With r²SCAN+rVV10, we obtain for C10H3Br2Cl2IN2 in P1 an atomic volume of 16.4 Å³ per atom. When it is measured, the volume is 16.71 Å³/atom (110 K, diffraction).
With DFT-r2SCAN, we obtain for D03 Fe3Ge ((110) plane strained biaxially by -1%) a calculated energy gap of 0.00 eV.
With DFT (LDA), we obtain for UAl3 in Pm-3m (+0.75% uniaxial strain along [001]) (remark: not the ground state) a density of states N(E) averaged over approximately EF ± 0.2 eV of 1.586 states/eV per atom, an electron spin polarization in an energy window around EF of 36.82 % and a largest atomic spin magnetic moment of 1.646 Bohr magnetons.
Calculations on ordered Mg3In0.5Al0.5 in P4/mmm with DFT-PBEsol yield a density of states N(E) averaged over approximately EF ± 0.2 eV of 0.394 states/eV per atom.
Calculations on Al2LuLaO6 in P-3m1 (at 5 gigapascals) with DD-RSH-CAM yield a calculated energy gap of 6.59 eV.
Calculations on Zr5Te4 in I4/m (+1.6% biaxial strain in (001), no Poisson relaxation) with DFT-r2SCAN yield a mean NN distance of 2.963 Å, a shortest bond length from Te to its first coordination sphere of 2.944 Å and a maximum distance from Te to its first-shell neighbors of 3.113 Å.
Calculations on Al4SiO8 in C2/m with DFT-PBEsol yield an electron effective mass m* of 0.40 m_e.
Calculations on AlCu2Au in P2_1/m with EAM (force field) yield a θD from elastic constants of 233.4 K.